First-principles data

tungsten molybdenum silicide (W2MoSi6) (C222, No. 21), (001) surface, 13.3 Å film / r²SCAN+rVV10 (remark: doubtful: it includes the strain energy of another functional's geometry) / surface energy 2.38 J/m²
dhcp Ag(0001) surface, 16.3 Å film / SCC-DFTB (tight binding) / surface energy 1.06 J/m² [experiment: Ag (Fm-3m): mean surface energy = 1.14 J/m²]
chromium vanadium sulfide (CrVS4) (P-6m2, No. 187), neutral S vacancy (Vac_S) (next to 3 V), 24-atom cell / PBE+D3(BJ) (remark: doubtful) / net spin moment of the cell 0.000 μB
α-quartz GeO2 / PET-OMat-S (machine-learned potential) / volume 14.4 Å³ per atom [experiment: volume = 13.53 Å³/atom (diffraction)]
Zn4SnSiO8 (F-43m, No. 216) / DFT-r2SCAN / lattice constant a 8.411 Å
rutile VO2 (P42/mnm), neutral O interstitial, 24-atom cell / DFT-PBEsol / density of states within about 0.4 eV of the Fermi level 0.512 states/eV per atom / spin polarisation near the Fermi level 68.22 % / net spin moment of the cell 7.814 μB / largest spin moment on one atom 0.827 μB
InAl2PAs2 (Cm, No. 8), neutral Al antisite on the In site (Al_In), 30-atom cell / DFT-PBE / mean outward shift of the defect site's first shell of neighbours -0.148 Å / largest shift of a host atom 0.151 Å
intermetallic TiAu4(110) surface (I4/m, No. 87), 9.1 Å film / WC / density of states within about 0.2 eV of the Fermi level 0.758 states/eV per atom
In (I-43m), Mg substituting for In (site 1 of 4), 1 in 29 / DFT (LDA) (remark: doubtful) / density of states within about 0.4 eV of the Fermi level 0.445 states/eV per atom
chalcopyrite CdSnP2 (I-42d, No. 122) / HSE06@PBE / calculated smallest direct gap 1.050 eV [experiment: band gap = 1.17 eV (chalcopyrite, 298 K, direct)]
TiGeCSi (P3m1), (11-20) surface, 7.3 Å film / DFT-PBEsol / surface energy 0.99 J/m²
zirconium nitride (Zr3N4) (I41/amd, No. 141), neutral Zr vacancy (V_Zr) (4-fold site), 28-atom cell / DFT-PBEsol (remark: doubtful: the moment doesn't fit the electron count, so bands are partly filled on this k-mesh) / net spin moment of the cell 2.862 μB / largest spin moment on one atom 0.490 μB
tantalum selenide (TaSe2), neutral Se vacancy (V_Se) in a sheet, 36-atom cell / DFT-PBE / height between the outermost atoms 3.696 Å / mean outward shift of the defect site's first shell of neighbours 0.460 Å / largest shift of a host atom 0.492 Å
Cu2WS2Se2 (Cmm2, No. 35) / PBE+D3(BJ) / volume 22.1 Å³ per atom
lithium tantalum niobium oxide (Li2TaNbO6) (R-3, No. 148) / HSE06@PBE / calculated band gap 4.82 eV
In10SbP3As6 (P1, No. 1) / DFT-PBEsol / volume 28.0 Å³ per atom